First-principles data

## Cu2S2SeSnTeZn in Cm, No. 8
GGA-PBEsol results
atomic volume: 22.2 Å^3/atom

## AlV in Cmcm, No. 63
GGA-PBEsol results
atomic volume: 14.1 Å^3/atom

## InTe (indium(II) telluride) in R-3m, No. 166
PET-OMat-S+D3(BJ) (machine-learned potential) results
atomic volume: 35.4 Å^3/atom
expt.: InTe (Fm-3m): volume 29.22 Å³/atom (diffraction)

## Ir5V3 in Amm2, No. 38
r²SCAN results
atomic volume: 13.7 Å^3/atom

## CoNiCu in P4mm
HISS results
atomic volume: 12.0 Å^3/atom

## Na3SbS4 (sodium tetrathioantimonate) in P-43m, No. 215
PET-OMAD-S (machine-learned potential) results
atomic volume: 28.6 Å^3/atom
expt.: Na3SbS4 (P-421c): volume 23.39 Å³/atom (diffraction)

## Cd3Hg2Se2Te3 in R3m
Stillinger-Weber (force field) results
atomic volume: 31.4 Å^3/atom

## SnH4 (tin tetrahydride) in C2/c, No. 15, at 3 GPa
rVV10 results
atomic volume: 11.5 Å^3/atom

## PbNb2O6 (lead niobate) in C2/m, No. 12
PBEsol+U results
atomic volume: 14.7 Å^3/atom
expt.: PbNb2O6 (R3m): volume 13.62 Å³/atom (diffraction)

## GaLiSTe in I212121, No. 24
r²SCAN results
atomic volume: 24.5 Å^3/atom

## Hf3La in Cmmm, No. 65
GGA-PBEsol results
atomic volume: 23.6 Å^3/atom

## Mo2AlC in R-3m
r2SCAN+SOC results
atomic volume: 13.4 Å^3/atom

## Cu3Ta in P4/mmm, No. 123
SG4 results
atomic volume: 13.0 Å^3/atom

## C4Sc5Y in C2/m, No. 12
GGA-PBEsol results
atomic volume: 16.9 Å^3/atom

## Au3CdSc4 in R-3m, No. 166, at 3 GPa
GGA-PBEsol results
atomic volume: 18.9 Å^3/atom

## CN3Ta2V2 in Pmm2, No. 25
MACE-MPA-0 (machine-learned potential) results
atomic volume: 10.1 Å^3/atom

## MoNb2Zn in P4/mmm, No. 123, uniaxial strain ε = -1.5% along [110]
GGA-PBEsol results
atomic volume: 15.9 Å^3/atom

## MgCu2Ga in Fm-3m
GGA-PBEsol results
atomic volume: 13.7 Å^3/atom

## As3B5PSb in R3m, No. 160
PET-OMat-S+D3(BJ) (machine-learned potential) results
atomic volume: 14.0 Å^3/atom

## half-Heusler RhScTe, under biaxial strain of +0.75% in the (001) plane
HSE results
atomic volume: 20.5 Å^3/atom

## fluorite-type CoSi2 in Fm-3m, +3% biaxial strain in the (110) plane
CHGNet 0.3.0 (machine-learned potential) results
atomic volume: 13.1 Å^3/atom
expt.: unstrained CoSi2 (Fm-3m): volume 12.87 Å³/atom (diffraction)

## Cd4HgSe2Te3 in R3m, No. 160
PET-MAD-S 1.6+D3(BJ) (machine-learned potential) results
atomic volume: 32.1 Å^3/atom

## BaSrBiF in P4/nmm
PBEsol+D3 results
atomic volume: 30.6 Å^3/atom

## BaPtO3 (barium platinate) in Cmcm, No. 63
r²SCAN results
atomic volume: 13.7 Å^3/atom